Simulation summary

When TaRuPt4Si [P4/mmm] is calculated with DFT-r2SCAN, the formation energy is -0.7 eV/atom.

When Zr2AsTe2 [R-3m] is calculated with r²SCAN, from the Fermi surface, the mean plasma frequency is 3.69 eV.

We ran Boltzmann equation in PET-MAD, on a structure that the potential relaxed and DFT didn't on Ca2ZnBr6 [Cm] (temperature: 300) and found that its share of the lattice thermal conductivity that is tunnelling between modes at 300 K by the Boltzmann equation in a learned potential is 16 %, its share of the heat-carrying phonons' scattering that is by four-phonon collisions at 300 K by the Boltzmann equation in a learned potential is 15 % and its free path beyond which half of the heat is carried at 300 K by the Boltzmann equation in a learned potential is 13.9 nm.

When InSb is calculated with DFT-PBEsol, the volume is 35 Å³/atom. When InSb (F-43m) is measured, the volume is 33.85 Å³/atom (diffraction).

When NaSr3Mg4Rh2 [Pm] is calculated with DFT-r2SCAN, the formation energy is -0.2 eV/atom.

When NaOH [Pmn21] is calculated with DFT-r2SCAN, the volume is 12 Å³/atom. Measurements on NaOH (P21/m) find a volume of 10.98 Å³/atom (diffraction).

We ran r²SCAN, with a core hole on SrCuP [P63/mmc] (element: Cu) and found that its mean Cu 2p3/2 binding energy with a core hole is 933.56 eV and its range of the Cu 2p3/2 binding energies over the sites is 0.00 eV.

We ran DFT-r2SCAN on SrNb2V2O11 [Cm] and found that its density is 3.86 g/cm³, its energy above competing phases is -2 meV/atom and its cohesive energy is 6.32 eV/atom.

We ran r²SCAN, of the electrons alone, at long wavelengths on Zn2(TeO3)Cl2 [P21/m] and found that its birefringence is 0.152 and its refractive index is 1.956.

When TlCdAsTe3 [P3m1] is calculated with DFT-r2SCAN, the theoretical band gap is 0.5 eV.

When LiGaCl4 [P21/c] is calculated with DFT-HSE06, the theoretical least direct gap is 6.00 eV.

When Sc3AsO6 [P-3] is calculated with r²SCAN+D4, the static dielectric constant is 14.

When LiNi3Sn2 [P6/mmm] is calculated with phonons alone in PBEsol, at 300 K, the mean free path of electrons at 300 K is 14.6 nm.

When KNa2SbS4 [I-42m] is calculated with r²SCAN+rVV10, the volume is 24 Å³/atom.

We ran r²SCAN+rVV10 on NaBaSeF [P4/nmm] and found that its volume is 24 Å³/atom.

We ran DFT-PBE on CsPd2AuTe4 [Cmmm] and found that its density is 5.52 g/cm³, its energy above competing phases is 49 meV/atom and its cohesive energy is 3.04 eV/atom.

When InBi [P4/nmm] is calculated with PBEsol with the coupling to phonons, the Sommerfeld coefficient γ is 1.62 mJ/(mol K²).

When TlC2O2 [C2/m] is calculated with DFT-r2SCAN, the electronic permittivity by r2SCAN is 3.94.

When LiZrON [P4/mmm] is calculated with DFT-r2SCAN, the volume is 11 Å³/atom.

We ran DFT-HSE06 on NaAuSe [Pnma] and found that its theoretical band gap is 2.4 eV.

We ran DFT-PBEsol on Ni5Al4Sn [P4/mmm] and found that its density is 6.93 g/cm³ and its states at Fermi level is 0.41 per eV per atom.

We ran r²SCAN+rVV10 on Rb2SnS2 [Pm] and found that its formation energy is -1.0 eV/atom.

We ran DFT-r2SCAN on Na2PtH2 [Immm] and found that its volume is 14 Å³/atom.

We ran DFT-HSE06 on Sr2PbO3 [C2] and found that its theoretical band gap is 3.4 eV.

We ran DFT-PBEsol on SrCu2Ge2 [I4/mmm] and found that its phonon-limited resistivity at 300 K is 11 μΩ cm.

When CaNiGe2 [Cmcm] is calculated with DFT-r2SCAN, the width of the hyperbolic range of photon energy is 0.00 eV, the chroma C* is 6, the lightness L* is 70, the redness a* is 5, the yellowness b* is 4 and the least plasma energy over polarisations is 3.96 eV.

When K2(ClF4)(HF2) [P4/mbm] is calculated with DFT-HSE06, the static dielectric constant is 8.

When Mg2Sn(CN2)N2 [I-4m2] is calculated with a calculation of effective masses (r²SCAN on HSE06's structure, without spin-orbit coupling), the mean hole mass is 1.82 mₑ, the density-of-states mass of the electrons is 0.51 mₑ, the electron mass in the lightest direction is 0.36 mₑ, the electron mass in the heaviest direction is 1.14 mₑ, the electrons' distance to the next band at their edge is 1.31 eV and the density-of-states mass of the holes is 6.15 mₑ.

We ran r²SCAN+rVV10 on K2ReP2 [Ibam] and found that its volume is 27 Å³/atom.

We ran DFT-HSE06 on Cs2Tl2V2O7 [R-3m] and found that its theoretical band gap is 3.6 eV.

We ran DFT-r2SCAN on PbLaAlS4 [P21] and found that its theoretical band gap is 3.0 eV.

When Zr(HPO3)2 [P-3m1] is calculated with perturbation theory for the Raman spectrum (r²SCAN, on vdW-DF3-opt2's modes), the scattering efficiency of the strongest Raman line between 700 and 1400 cm⁻¹ is 226.6 10⁻⁹ per cm and steradian, the share of the strongest Raman line between 700 and 1400 cm⁻¹ in the area of all above 50 cm⁻¹, longitudinal ones aside is 41 % and the scattering efficiency of all the Raman lines between 700 and 1400 cm⁻¹, longitudinal ones aside is 281.9 10⁻⁹ per cm and steradian.